First-principles data

| Compound | Space group | System | experiment | Method | Remark | Result |
|---|---|---|---|---|---|---|
| CaSc2Au3 | P4/mmm | on the lattice of CaY2Au3 | - | r²SCAN | - | N(E) within ~0.2 eV of EF 0.706 states/eV per atom; ωp (basal plane) 5.146 eV; ρ0λ within the basal plane 11.19 10⁻¹⁶ Ω m² |
| L21 MnCo₂Ge | - | at 7.5 GPa | MnCo2Ge (Fm-3m) at ambient pressure: ordered moment 3.61 μB (for Mn, spin moment, neutron scattering) | HISS | doubtful: the run may have ended in a false, metastable or unconverged electronic or spin state | N(E) within ~0.2 eV of EF 0.547 states/eV per atom; spin polarization near the Fermi level -49.75 %; maximum site-projected spin moment 3.777 μ_B |
| FeC₂N₂S₂ | C2/m | -1.5% uniaxial strain along [100] | unstrained FeC2N2S2 (C2/m): ordered moment 4.95 μB (for Fe, 10 K, neutron powder diffraction) | rVV10 | not the ground state | N(E) within ~0.2 eV of EF 0.421 states/eV per atom; spin polarization near the Fermi level -92.65 %; maximum site-projected spin moment 3.225 μ_B; energy difference ΔE with respect to the unstrained lattice 1.348 meV atom⁻¹; stress along the uniaxial loading direction (positive for tension) -1.609 GPa |
| LaAg₃In₂ | Cmmm | - | - | optB88-vdW | - | N(E) within ~0.2 eV of EF 0.474 states/eV per atom |
| MnPd₂Pb | Fm3̄m | on the lattice of MnPd2Sn | - | HSE | - | N(E) within ~0.2 eV of EF 0.309 states/eV per atom; spin polarization near the Fermi level -4.97 %; maximum site-projected spin moment 4.497 μ_B |
| ScTiO | P4/nmm | - | - | PBEsol+SOC | - | N(E) within ~0.2 eV of EF 0.769 states/eV per atom |
| SrLa | P3̄m1 | - | - | r2SCAN+SOC | - | N(E) within ~0.2 eV of EF 1.329 states/eV per atom |
| HfZrNi4B4 | Cmmm | +1.2% shear strain between [001] and [010] | - | r²SCAN | - | N(E) within ~0.2 eV of EF 0.514 states/eV per atom; energy difference ΔE with respect to the unstrained lattice 0.779 meV atom⁻¹; shear component of the stress tensor 2.083 GPa |
| YPd₄CuGa₂ | P4/mmm | - | - | MS0 | - | N(E) within ~0.2 eV of EF 0.509 states/eV per atom |
| Sc₂SiTe | R3̄m | +2% biaxial strain in the (10-10) plane, other dimensions held | - | HSE | - | N(E) within ~0.2 eV of EF 0.109 states/eV per atom; energy difference ΔE with respect to the unstrained lattice 9.542 meV atom⁻¹; ⟨σ∥⟩ (tension positive) 3.186 GPa |
| LaPdAs | P6₃/mmc | - | - | r²SCAN | - | N(E) within ~0.2 eV of EF 0.293 states/eV per atom |
| LaZrCu₂Ga₂ | P6̄m2 | - | - | GGA-PBEsol | - | N(E) within ~0.2 eV of EF 0.922 states/eV per atom; G_VRH 47.52 GPa; Hill-averaged Young's modulus 122.5 GPa; C11 185.8 GPa; C12 62.39 GPa; C13 66.99 GPa |
| SnSi₃ | Cmcm | -2.25% biaxial strain in the (100) plane | - | GGA-PBEsol | - | N(E) within ~0.2 eV of EF 0.215 states/eV per atom; ⟨σ∥⟩ (tension positive) -2.411 GPa |
| LiCo₂Si | Fm3̄m | on the lattice of LiRh2Si | - | r²SCAN | - | N(E) within ~0.2 eV of EF 0.498 states/eV per atom; mean Fermi velocity ⟨vF⟩ 4.506 10⁵ m/s; maximum site-projected spin moment 0.000 μ_B |
| Mn₂FeSi | P4/mmm | on the lattice of Mn2FeZn | - | GGA-PBEsol | - | N(E) within ~0.2 eV of EF 1.060 states/eV per atom; mean Fermi velocity ⟨vF⟩ 2.485 10⁵ m/s; spin polarization near the Fermi level -15.64 %; maximum site-projected spin moment 2.131 μ_B |
| La₆Cu₃Ni | Amm2 | +0.5% uniaxial strain along [010] | - | r²SCAN | doubtful | N(E) within ~0.2 eV of EF 0.962 states/eV per atom |
| Nb₃B₄ | Immm | -2.4% biaxial strain in the (100) plane | - | LDA | - | N(E) within ~0.2 eV of EF 0.269 states/eV per atom; energy difference ΔE with respect to the unstrained lattice 25.75 meV atom⁻¹; ⟨σ∥⟩ (tension positive) -17.50 GPa |
| TiW₂Ru₅Al₂ | P4/mmm | - | - | r²SCAN | - | N(E) within ~0.2 eV of EF 0.570 states/eV per atom |
| Ca2GeSi | Amm2 | - | - | GGA-PBEsol | - | N(E) within ~0.2 eV of EF 0.471 states/eV per atom; mean Fermi velocity ⟨vF⟩ 3.571 10⁵ m/s; G_VRH 39.15 GPa; Hill-averaged Young's modulus 94.53 GPa; Drude plasma energy ħω_p averaged over directions 3.037 eV; directionally averaged resistivity–mean free path product 25.38 10⁻¹⁶ Ω m² |
| W₂SiGe₃ | Amm2 | - | - | HISS+SOC | - | N(E) within ~0.2 eV of EF 0.072 states/eV per atom |
| MgTiAu2 | P63/mmc | on the lattice of MgScAu2 | - | v2-sregTM | - | N(E) within ~0.2 eV of EF 0.742 states/eV per atom |
| HfTiNS | P6₃mc | - | - | mBEEF | - | N(E) within ~0.2 eV of EF 0.413 states/eV per atom |
| NbPtAl2 | P4/mmm | +0.75% uniaxial strain along [001] | - | GGA-PBEsol | - | N(E) within ~0.2 eV of EF 0.456 states/eV per atom; mean Fermi velocity ⟨vF⟩ 4.288 10⁵ m/s; energy difference ΔE with respect to the unstrained lattice 0.168 meV atom⁻¹; stress along the uniaxial loading direction (positive for tension) 0.199 GPa |
| Nb5Zn | P-62m | on the lattice of Zr5Zn | - | GGA-PBEsol | - | N(E) within ~0.2 eV of EF 1.456 states/eV per atom; Drude plasma energy ħω_p averaged over directions 3.446 eV; ωp (basal plane) 3.615 eV; ħω_p,c 3.079 eV; directionally averaged resistivity–mean free path product 10.94 10⁻¹⁶ Ω m²; ρ0λ within the basal plane 10.29 10⁻¹⁶ Ω m² |
| Ba₂YZrO₆ | C2/m | -1.2% biaxial strain in the (001) plane | - | r²SCAN | - | N(E) within ~0.2 eV of EF 1.024 states/eV per atom; energy difference ΔE with respect to the unstrained lattice 2.747 meV atom⁻¹; ⟨σ∥⟩ (tension positive) -2.312 GPa |
| Pd₅Ge₂Si₃ | P4/mmm | on the lattice of Ru5Ge2Si3 | - | rev-vdW-DF2 | - | N(E) within ~0.2 eV of EF 0.310 states/eV per atom |
| TaGe₂ (tantalum digermanide) | I4/mmm | - | - | HSE | - | N(E) within ~0.2 eV of EF 0.221 states/eV per atom; mean Fermi velocity ⟨vF⟩ 9.691 10⁵ m/s |
| Nb₃Bi | Pm3̄n | - | - | HSEsol | - | N(E) within ~0.2 eV of EF 0.208 states/eV per atom |
| Zr2CuP | Amm2 | - | - | GGA-PBEsol | - | N(E) within ~0.2 eV of EF 0.612 states/eV per atom; mean Fermi velocity ⟨vF⟩ 3.675 10⁵ m/s; G_VRH 90.65 GPa; Hill-averaged Young's modulus 228.2 GPa; Drude plasma energy ħω_p averaged over directions 3.789 eV; directionally averaged resistivity–mean free path product 13.66 10⁻¹⁶ Ω m² |
| IrPd | R3̄m | - | - | LDA | - | N(E) within ~0.2 eV of EF 1.295 states/eV per atom; mean Fermi velocity ⟨vF⟩ 4.577 10⁵ m/s; Drude plasma energy ħω_p averaged over directions 8.060 eV; ωp (basal plane) 7.944 eV; ħω_p,c 8.287 eV; directionally averaged resistivity–mean free path product 4.491 10⁻¹⁶ Ω m² |
| HfZrPd₂ | Pmmm | - | - | HISS | - | N(E) within ~0.2 eV of EF 0.577 states/eV per atom; mean Fermi velocity ⟨vF⟩ 5.491 10⁵ m/s; G_VRH 24.05 GPa; Hill-averaged Young's modulus 68.46 GPa; VRH Poisson's ratio 0.423; isotropic aggregate VP 4.090 km s⁻¹ |
| TaSi | P-6m2 | on the lattice of TaAs | - | r²SCAN | - | N(E) within ~0.2 eV of EF 1.040 states/eV per atom; mean Fermi velocity ⟨vF⟩ 2.917 10⁵ m/s |